Calculated properties

Q: What does DFT-PBEsol give for GaRuF$_{6}$ (R$\bar{3}$) (remark: without LO-TO splitting)?
A: The highest phonon wavenumber at q = 0 (without LO–TO splitting) is 610 1/cm.

Task: estimate the PET-OMAD-S (machine-learned potential) result for Hg$_{3}$CdGe$_{2}$Si$_{2}$P$_{8}$ (C2) (remark: without LO-TO splitting).
Answer: highest phonon wavenumber at q = 0 (without LO–TO splitting) 524 1/cm

Task: estimate the DFT-PBEsol result for ZnAuLaCa (F$\bar{4}$3m) (remark: without LO-TO splitting).
Answer: highest phonon wavenumber at q = 0 (without LO–TO splitting) 174 1/cm

Measurements on unstrained MgF2 (rutile, P42/mnm) find a highest zone-centre phonon of 511.2 cm⁻¹ (single crystal, 300 K, Raman spectroscopy).
Q: What does DFT-r2SCAN give for rutile MgF2 (P42/mnm) (+2% biaxial strain in the (110) plane) (remark: without LO-TO splitting)?
A: The highest phonon wavenumber at q = 0 (without LO–TO splitting) is 502 1/cm.